Li2PbSn (space group P4/mmm, No. 123), -1.5% [110] uniaxial strain
functional: PBE
cell volume per atom: 21.5 Å3/atom

trigonal Se (space group P3221), +1.6% biaxial strain in the (10-10) plane, other dimensions held
functional: PBEsol+D3(BJ)
remark: without LO-TO splitting
highest phonon wavenumber at q = 0 (without LO–TO splitting): 188 1/cm
experimental value: unstrained Se (trigonal, P3121): highest zone-centre phonon = 233 cm⁻¹ (vibrational spectroscopy)

Ta2MoCo9 (space group R-3m, No. 166)
functional: PET-OMat-S (machine-learned potential)
remark: without LO-TO splitting
highest phonon wavenumber at q = 0 (without LO–TO splitting): 286 1/cm

HfO2 (space group C2/m), -0.8% biaxial strain in the (100) plane
functional: PBE
E(ε) − E(0): 1.702 meV/atom
⟨σ∥⟩ (tension positive): -2.162 GPa